DFT results

At the PET-OMAD-S (machine-learned potential) level, alpha-molybdenum disilicide shows an elastic Debye temperature θ$_{D}$ of 693.5 K. In experiments on it, the Debye temperature is 759 K (single crystal, from elastic constants, from pulse-echo elastic constants at room temperature).
At the r2SCAN meta-GGA level, hexagonal tungsten mononitride in P$\bar{6}$m2 shows an elastic Debye temperature θ$_{D}$ of 516.0 K.
At the DFT (PBE) level, BaMgTi$_{2}$O$_{6}$ in Pmm2 shows an elastic Debye temperature θ$_{D}$ of 373.1 K.
According to revPBE+D3(BJ), Li$_{2}$HgI$_{4}$ in I$\bar{4}$ has an elastic Debye temperature θ$_{D}$ of 108.9 K.
According to rev-vdW-DF2, α-iron has an elastic Debye temperature θ$_{D}$ of 504.1 K. Measurements on it find a Debye temperature of 477 K (calorimetric, limit T to 0 K).
At the DFT (PBEsol) level, ordered CdSe$_{0.25}$Te$_{0.75}$ in P$\bar{4}$m2 (lattice parameters set to Hg$_{4}$SeTe$_{3}$ values) shows an elastic Debye temperature θ$_{D}$ of 166.4 K.
According to DFT (PBEsol), In2GaP2As in I-4m2 has an elastic Debye temperature θ$_{D}$ of 300.9 K.
According to SevenNet-l3i5 (machine-learned potential), In$_{4}$AlSbAs$_{4}$ in Cm has an elastic Debye temperature θ$_{D}$ of 219.7 K.
At the Tersoff (force field) level, ordered Si$_{0.5}$Ge$_{0.5}$ in Pmm2 shows an elastic Debye temperature θ$_{D}$ of 448.7 K.
According to DFT (PBEsol), Au$_{2}$In$_{2}$SeS$_{3}$ in C2 has an elastic Debye temperature θ$_{D}$ of 167.4 K.
At the DFT (PBEsol) level, L12 GaNi$_{3}$ shows an elastic Debye temperature θ$_{D}$ of 456.2 K.
According to WC, LiCaSb in P4/nmm has an elastic Debye temperature θ$_{D}$ of 311.1 K.
According to MACE-MPA-0 (machine-learned potential), HfWSiGe in Pmmm has an elastic Debye temperature θ$_{D}$ of 297.3 K.
According to r²SCAN+rVV10, CdMgSSe in Pmm2 has an elastic Debye temperature θ$_{D}$ of 232.7 K.
According to DFT (PBEsol), AlIn$_{3}$PSb$_{3}$ in R3m has an elastic Debye temperature θ$_{D}$ of 227.9 K.
At the DFT (PBEsol) level, CoAs in Pnma shows an elastic Debye temperature θ$_{D}$ of 455.7 K. Experiment gives it a Debye temperature of 397 K (orthorhombic MnP-type, single crystal, calorimetric, heat capacity).
According to DFT (PBEsol), L12 Fe3Pt in Pm-3m has an elastic Debye temperature θ$_{D}$ of 321.2 K.
At the DFT (PBEsol) level, Y2PtZn in P4/mmm shows an elastic Debye temperature θ$_{D}$ of 257.1 K.
According to GFN1-xTB (tight binding), GeC in P3m1 has an elastic Debye temperature θ$_{D}$ of 623.6 K.
According to PET-MAD-S 1.6 (machine-learned potential), B8N7P in Cm has an elastic Debye temperature θ$_{D}$ of 1683 K.
At the DFT (PBE) level, L12 Pd$_{3}$Fe in Pm$\bar{3}$m shows an elastic Debye temperature θ$_{D}$ of 341.2 K.
At the DFT (PBEsol) level, AuInO$_{2}$ in R$\bar{3}$m shows an elastic Debye temperature θ$_{D}$ of 257.3 K.
According to PET-OMat-S (machine-learned potential), Ge$_{7}$Si$_{5}$ in Cm has an elastic Debye temperature θ$_{D}$ of 415.5 K.
According to MACE-MPA-0 (machine-learned potential), Sn2CSi5 in Cmm2 has an elastic Debye temperature θ$_{D}$ of 301.5 K.